First-principles data

Within PBE+D3(BJ), a nanosheet of monoclinic CdMgCl4 (space group C2/m, monoclinic) (3L) is found to have an ionization potential of 7.88 eV. A (111)-oriented surface of cuprite Cu$_{2}$O (thickness t = 12.1 Å) was studied in GGA-PBEsol, where its ionization potential equals 4.74 eV. In experiments on it, the ionisation energy is 5.78 eV ((111) face, 90 K, 6 eV laser photoemission). Within GGA-PBEsol, a (100)-oriented surface of In$_{2}$AlP$_{3}$ (space group I$\bar{4}$m2, tetragonal) (thickness t = 4.1 Å) is found to have an ionization potential of 5.51 eV. A (11$\bar{2}$0)-oriented surface of C$_{2}$Si (space group P3m1, trigonal) (thickness t = 5.9 Å) was studied in HSE03, where its ionization potential equals 5.36 eV. Within PBE+D3(BJ), a two-dimensional structure of CuI (space group P3m1, trigonal) (2L) is found to have an ionization potential of 4.67 eV. As measured, CuI (F-43m) has an ionisation energy of 5.2 eV. Within HSE, a two-dimensional structure of ZrSnS$_{4}$ (space group P2/m, monoclinic) (1L) is found to have an ionization potential of 7.22 eV. A (010)-oriented surface of InGaAsP (space group Pmc2$_{1}$, orthorhombic) (thickness t = 21.5 Å) was studied in AM05, where its ionization potential equals 4.72 eV. Within GGA-PBEsol, the (110) surface of KInS2 (space group I-42d) (5.1 Å film) is found to have an ionization potential of 5.14 eV. The (010) surface of Cd3ZnSSe3 (space group Cm) (8.3 Å film) was studied in WC, where its ionization potential equals 5.97 eV. A (010)-oriented surface of Cd$_{3}$ZnSe$_{2}$Te$_{2}$ (space group Cm, monoclinic) (thickness t = 11.1 Å) was studied in PW91, where its ionization potential equals 5.46 eV. A (010)-oriented surface of Cd$_{2}$Zn$_{2}$Se$_{3}$Te (space group Cm, monoclinic) (thickness t = 6.3 Å) was studied in PBE0@PBE, where its ionization potential equals 6.54 eV. A sheet of SnGeSeTe (space group Pm) (1 layer) was studied in GGA-PBE (remark: doubtful), where its ionization potential equals 4.68 eV.